First-principles data

Calculations on RbSrBr3 in Cmcm with r2SCAN+rVV10 yield a mass density of 3.81 g/cm3, an energy above the convex hull of competing phases of 17 meV atom⁻¹ and a cohesive energy of the solid of 3.70 eV/atom. With r2SCAN, we obtain for sillenite Bi12GeO20 an electronic part of the relative permittivity at the r²SCAN level of 5.67. Calculations on La3Sb2S in P-3m1 with derived from r2SCAN and from the RPA on formation and cohesion (on r2SCAN's orbitals) yield a RPA–DFT formation energy discrepancy of 0.143 eV/atom. Calculations on gamma-LiFeO2 in I41/amd with r2SCAN yield an average volume per atom of 8.9 A^3/atom. Calculations on the (100) surface plane of tetragonal PdO with r2SCAN yield a WF of 5.62 eV. With r2SCAN, we obtain for the Nd-Ni-Al compound Nd3Ni2Al5 in Immm (remark: 4f levels left out) a theoretical band-gap energy of 0.00 eV. With r2SCAN, we obtain for the (001) surface of SrLu2O4 in Pnma an E_surf of 1.12 J m⁻². With r2SCAN+rVV10, we obtain for Ag2SnSeS2 in Cmc21 a formation energy per atom of -0.28 eV/atom. With rev-vdW-DF2, we obtain for Bi3InS6 in P21/m a mass density of 6.06 g/cm3 and an energy above the convex hull of competing phases of 16 meV atom⁻¹. Calculations on Sr5Bi2Te2Se6 in P-3m1 with AMSET (on r2SCAN's bands) yield an electron drift mobility in the PV cell of 141.5 cm²/Vs and a hole mobility in the cell of 31.6 cm²/Vs. Calculations on the (001) surface plane of Rb4HgS3 (rubidium mercury sulfide) in Cc with r2SCAN yield an E_surf of 0.21 J m⁻². Experimentally, ZnSe (F-43m) has a band gap of 2.7 eV (zincblende, 298 K). Calculations on sphalerite ZnSe with HSE06 yield a theoretical E_g (direct) of 2.42 eV. Calculations on Mg2ScSbO6 in R3 with HSE06 yield a formation energy per atom of -2.59 eV/atom. Calculations on Sn5S6 (tin sulfide) in P-1 with r2SCAN yield a shear modulus of elasticity of 9 GPa and a Young's modulus (Y) of 24 GPa. Calculations on Mg4HgS5 (magnesium mercury sulfide) in I4/m with r2SCAN yield a magnetic moment of 0.00 μB/atom. In the lab, MnPt (P4/mmm) shows a volume of 14.66 Å³/atom (diffraction). Calculations on the Mn-Pt compound MnPt in P4/mmm with r2SCAN yield an average volume per atom of 14.7 A^3/atom. Calculations on CuNi3O6 (copper nickel oxide) in P-1 (double counting: following, bands: pbesol, kelvin: 600) with PBEsol+DMFT at 600 K yield a magnetic-ion share of the DMFT DOS at the gap edge where that share is smaller (0 if gapless or if a wide band sets the gap) of 0.00 %. With vdW-DF-cx, we obtain for Ac6PtTe5 (actinium platinum telluride) in C2/m an average volume per atom of 35.6 A^3/atom. In the lab, ZnFe2O4 (Fd-3m) shows a density of 5.33 g/cm³ (293 K). With r2SCAN+U, we obtain for spinel ZnFe2O4 in Fd-3m a mass density of 5.31 g/cm3 and an energy above the convex hull of competing phases of 0 meV atom⁻¹. With derived from G0W0 from HSE06, we obtain for BaTiOF4 in Pbcm a band gap increase from HSE06 to G0W0 of 1.45 eV. With HSE06, we obtain for Ca2PbSnTe4 (calcium lead tin telluride) in P4/mmm a theoretical band-gap energy of 0.78 eV. Calculations on the (010) surface plane of Mg5P8 (magnesium phosphide) in C2/m with r2SCAN yield an ionization potential (IP) of 4.34 eV. With HSE06, we obtain for LiNi3AlO5 (lithium nickel aluminum oxide) in C2/m a maximum atomic magnetic moment μ_max of 1.70 μ_B, a saturation magnetization of 0.00 T and an energy advantage of parallel spin alignment over the best alternative arrangement of -63 meV per magnetic atom. With HSE06, we obtain for Na4ReN3 (sodium rhenium nitride) in Cc a theoretical E_g (direct) of 3.79 eV. With r2SCAN, we obtain for SrTi(BO3)2 in R-3 a formation energy per atom of -3.05 eV/atom. Calculations on C6H4BO2Br in C2/c with the RPA on formation and cohesion (on r2SCAN's orbitals) yield an atomisation energy per atom within the random phase approximation (RPA) of 4.97 eV/atom and a formation energy in the random phase approximation of -0.43 eV/atom. Calculations on the (101) surface plane of defect chalcopyrite ZnIn2Te4 with r2SCAN+rVV10 yield an E_surf of 0.47 J m⁻². Calculations on SrAl2S4 (strontium aluminum sulfide) in Fddd with r2SCAN yield a magnetic moment of 0.00 μB/atom. With HSE06, we obtain for LiAgO in I4/mmm a theoretical E_g (direct) of 3.03 eV. Calculations on InGaN2 (indium gallium nitride) in I-42d with G0W0 from HSE06 with spin-orbit coupling yield an E_inv (G0W0, negative for inverted bands) of 1.91 eV and an energy margin of the topological classification (G0W0) of 1.91 eV. Calculations on the (10-17) surface plane of Fe2Co2Ge (iron cobalt germanide) in R-3m with r2SCAN yield an E_surf of 2.19 J m⁻². Calculations on the (210) surface plane of Cd2Si2As3P in C2 with r2SCAN yield an E_surf of 0.70 J m⁻².